trigonal N7V3W4 (P3m1, trigonal) (under uniaxial strain of +0.8% in the [0001] direction) was studied in r2SCAN, where its a equals 2.809 angstrom, its lattice parameter c equals 19.56 angstrom, its density equals 12.25 g cm⁻³, its average nearest-neighbor distance ⟨d_NN⟩ equals 2.125 angstrom, its shortest V–neighbor distance in the first coordination shell equals 2.077 angstrom and its maximum first-shell bond length around vanadium equals 2.123 angstrom.

Within r2SCAN, monoclinic LuO7Si2Y (C2, monoclinic) (under uniaxial strain of +1.6% in the [001] direction) is found to have an a of 6.803 angstrom, a b-axis length of 8.854 angstrom, a lattice parameter c of 4.808 angstrom, a density of 5.063 g cm⁻³, an average nearest-neighbor distance ⟨d_NN⟩ of 1.739 angstrom and a shortest Y–neighbor distance in the first coordination shell of 2.237 angstrom.

ZrNCl (R-3m) (at 4.5 GPa) was studied in PBE+D3(BJ), where its a equals 3.565 angstrom, its lattice parameter c equals 26.18 angstrom, its density equals 4.864 g cm⁻³, its average nearest-neighbor distance ⟨d_NN⟩ equals 2.311 angstrom, its shortest N–neighbor distance in the first coordination shell equals 2.108 angstrom and its maximum first-shell bond length around nitrogen equals 2.165 angstrom. Experiment gives ZrNCl (R-3m) at ambient pressure a = 3.605, c = 27.672 Å (single crystal, single-crystal X-ray diffraction).

Hg6PAs (P-6m2) was studied in PBE+D3(BJ), where its a equals 5.984 angstrom, its lattice parameter c equals 5.738 angstrom, its density equals 12.22 g cm⁻³, its average nearest-neighbor distance ⟨d_NN⟩ equals 2.972 angstrom, its shortest As–neighbor distance in the first coordination shell equals 2.992 angstrom and its maximum first-shell bond length around arsenic equals 3.343 angstrom.

NaCl-type LaSe was studied in PBEsol, where its a equals 6.023 angstrom, its density equals 6.625 g cm⁻³ and its average nearest-neighbor distance ⟨d_NN⟩ equals 3.011 angstrom. Experimentally, it has a = 6.067 Å (NaCl type (B1), powder, synchrotron x-ray diffraction).

Hf3P2S3 (P-62m) (+3.6% uniaxial strain along [11-20]) was studied in PBEsol, where its a equals 7.015 angstrom, its lattice parameter c equals 3.479 angstrom, its density equals 7.586 g cm⁻³, its average nearest-neighbor distance ⟨d_NN⟩ equals 2.535 angstrom, its shortest P–neighbor distance in the first coordination shell equals 2.756 angstrom and its maximum first-shell bond length around phosphorus equals 2.823 angstrom.

Hg2SSe (P3m1) (-2.4% biaxial strain in the (0001) plane) was studied in PBEsol, where its a equals 4.152 angstrom, its lattice parameter c equals 7.123 angstrom, its density equals 7.999 g cm⁻³, its average nearest-neighbor distance ⟨d_NN⟩ equals 2.557 angstrom, its shortest Hg–neighbor distance in the first coordination shell equals 2.523 angstrom and its maximum first-shell bond length around mercury equals 2.643 angstrom.

rock-salt MgSe (Fm-3m, cubic) was studied in PBEsol, where its a equals 5.447 angstrom, its density equals 4.244 g cm⁻³, its average nearest-neighbor distance ⟨d_NN⟩ equals 2.724 angstrom, its shortest Se–neighbor distance in the first coordination shell equals 2.724 angstrom and its maximum first-shell bond length around selenium equals 2.724 angstrom. Experiment gives it a = 5.451 Å (NaCl type) and a density of 4.2 g/cm³ (rock salt).

Within PBEsol, TiNbAl2 (Pmmm) (at 3 GPa) is found to have an a of 2.800 angstrom, a b-axis length of 4.037 angstrom, a lattice parameter c of 5.564 angstrom, a density of 5.143 g cm⁻³, an average nearest-neighbor distance ⟨d_NN⟩ of 2.765 angstrom and an average nearest-neighbor distance at the 12-coordinate Nb site of 2.818 angstrom.

Within PBEsol, Cu2ZnHfSe4 (I-4) is found to have an a of 5.623 angstrom, a lattice parameter c of 11.34 angstrom, a density of 6.361 g cm⁻³, an average nearest-neighbor distance ⟨d_NN⟩ of 2.421 angstrom, a shortest Se–neighbor distance in the first coordination shell of 2.400 angstrom and a maximum first-shell bond length around selenium of 2.524 angstrom.

Within PBE, hexagonal CoFe2Pd (P-6m2, hexagonal) is found to have an a of 2.646 angstrom, a lattice parameter c of 8.374 angstrom, a density of 9.059 g cm⁻³ and an average nearest-neighbor distance ⟨d_NN⟩ of 2.531 angstrom.

Within r2SCAN, kyanite (Al2O5Si) (at p = 3 GPa) is found to have an a of 5.539 angstrom, a b-axis length of 7.086 angstrom, a lattice parameter c of 7.813 angstrom, a density of 3.727 g cm⁻³, an average nearest-neighbor distance ⟨d_NN⟩ of 1.713 angstrom and a shortest Si–neighbor distance in the first coordination shell of 1.620 angstrom. When Al2O5Si (P-1) is measured, a = 7.126, b = 7.852, c = 5.572 Å (single crystal, single-crystal X-ray diffraction, on the paper's own axes). When Al2O5Si (kyanite, P-1) at ambient pressure is measured, the density is 3.59 g/cm³.